First-principles data

PBEsol predicts that In2YLa5N2 (I4/mmm) has a near-Fermi-level density of states (DOS, window half-width ≈ 0.2 eV) of 0.536 states/eV per atom, a modulus of rigidity (Hill average) of 47.27 GPa, an isotropic Young's modulus in the Voigt–Reuss–Hill (VRH) scheme of 117.0 GPa, a C11 of 128.5 GPa, a C12 of 52.07 GPa and a C13 of 41.75 GPa.

PBEsol predicts that ordered Ba0.75Sr0.25AgP0.5As0.5 (Cm) has a transverse sound velocity v_t of the polycrystalline aggregate of 2.336 km s⁻¹ and a θ_D^el of 263.1 K.

As measured, In0.8Ga0.2As (alloy, zinc blende, F-43m) has a band gap of 0.51 eV (film, 300 K, photoluminescence). HSE06 gives ordered In0.8Ga0.2As (I-4) a calculated E_g^dir of 0.527 eV.

HSE06 gives Au3Ag (P-6m2) a near-Fermi-level density of states (DOS, window half-width ≈ 0.2 eV) of 0.257 states/eV per atom and a ⟨v_F⟩ of 13.84 10⁵ m/s.